Computed values

## MgSn5S6 in C2/m
r2SCAN results
mean atomic volume: 23.9 Å3/atom

## Ta₃NbO₁₀ in P1
PET-OMat-S+D3(BJ) (machine-learned potential) results
mean atomic volume: 12.2 Å3/atom

## Ce₂HfN₂S₂ in I4/mmm
PBEsol results
mean atomic volume: 17.5 Å3/atom

## C₁₀H₄N₄S₄ in P2₁/c, at 6 GPa
r2SCAN+rVV10 results
mean atomic volume: 10.3 Å3/atom
measured: C10H4N4S4 (P21/c) at ambient pressure: volume = 13.06 Å³/atom (291 K, diffraction)

## Cu₃NbTe₄ in I4̄2m
PBEsol results
mean atomic volume: 26.2 Å3/atom

## MgV₅O₁₂ in C2, +1% uniaxial strain along [100]
PBEsol results
mean atomic volume: 13.2 Å3/atom

## hcp Mg in P6₃/mmc
TPSS results
mean atomic volume: 22.7 Å3/atom
measured: volume = 23.79 Å³/atom (diffraction)

## VMoGe₃As in Cm
r2SCAN+SOC results
mean atomic volume: 14.9 Å3/atom

## CoCN₂ in P6₃/mmc
r2SCAN results
mean atomic volume: 8.9 Å3/atom

## Tl₂SnCl₆ in Fm3̄m, -0.75% biaxial strain in the (001) plane
PBEsol results
mean atomic volume: 26.5 Å3/atom
measured: unstrained Tl2SnCl6 (Fm-3m): volume = 27.53 Å³/atom (diffraction)

## NbMo3S2Se6 in P-6m2
rev-vdW-DF2 results
mean atomic volume: 20.2 Å3/atom

## D1a WNi₄, +2.4% uniaxial strain along [110]
r2SCAN results
mean atomic volume: 11.5 Å3/atom
measured: unstrained WNi4 (I4/m): volume = 11.67 Å³/atom (diffraction)

## Ta₃Nb₂CrC₆ in P3m1, -1.5% uniaxial strain along [1-100]
PET-OMat-S (machine-learned potential) results
mean atomic volume: 10.8 Å3/atom

## MnFe₃Co₂Ni₂ in Amm2
PBEsol results
remark: doubtful
mean atomic volume: 10.6 Å3/atom

## NaLiSn₄Cl₁₀ in I422
PBEsol results
mean atomic volume: 24.5 Å3/atom

## Sn2Ge5Se7 in R-3m
PET-OMAD-S (machine-learned potential) results
mean atomic volume: 22.7 Å3/atom

## ScPb2NbO6 in Amm2
LDA results
mean atomic volume: 13.2 Å3/atom

## NiAs-type NbS
vdW-DF3-opt1 results
mean atomic volume: 15.4 Å3/atom
measured: volume = 15.42 Å³/atom (diffraction)

## Sc₂InS in P6₃/mmc
PET-OMat-S (machine-learned potential) results
mean atomic volume: 21.2 Å3/atom

## Pd3Te8 in R-3, at 4 GPa
PBEsol results
mean atomic volume: 23.3 Å3/atom

## Li₂ZnBr₂I₂ in P1, +2% uniaxial strain along [010]
r2SCAN results
mean atomic volume: 31.4 Å3/atom

## anticotunnite Li₂O, -1.5% biaxial strain in the (100) plane
rigid-ion Morse (force field) results
mean atomic volume: 7.6 Å3/atom
measured: unstrained Li2O (Fm-3m): volume = 8.23 Å³/atom (diffraction)

## C₆H₅FN₂ in P1̄, at 4.5 GPa
r2SCAN+D3(BJ) results
mean atomic volume: 8.2 Å3/atom

## K₄ThSe₄ in C2/m
HSE03 results
mean atomic volume: 37.5 Å3/atom